DFT results

Q: What does PET-OMat-S (machine-learned potential) give for orthorhombic AgPtMo2 [Pmm2]?
A: The V/N is 15.8 Å³/atom.

Q: What does PET-MAD-S 1.6 (machine-learned potential) give for rhombohedral SnGe2Si7 [R3m]?
A: The V/N is 22.0 Å³/atom.

Q: What does PET-OMAD-S (machine-learned potential) give for InGaBAs3 [P3m1]?
A: The V/N is 21.3 Å³/atom.

Task: estimate the SevenNet-l3i5 (machine-learned potential) result for rhombohedral HfLi8O6 [R-3] (2.5 GPa).
Answer: V/N 8.9 Å³/atom

Task: estimate the GGA-PBEsol result for tetragonal Al2CuCo [P4/mmm] (6 GPa).
Answer: V/N 11.6 Å³/atom

When PbSe (Fm-3m) at ambient pressure is measured, the volume is 28.67 Å³/atom (298 K, diffraction).
Task: estimate the GFN1-xTB (tight binding) result for cubic PbSe [Fm-3m] (4 GPa).
Answer: V/N 25.0 Å³/atom

Q: What does GGA-PBEsol give for BaPbTi2O6 [Fm-3m]?
A: The V/N is 12.4 Å³/atom.

Task: estimate the r²SCAN+rVV10 result for 1T-HfS2.
Answer: V/N 22.2 Å³/atom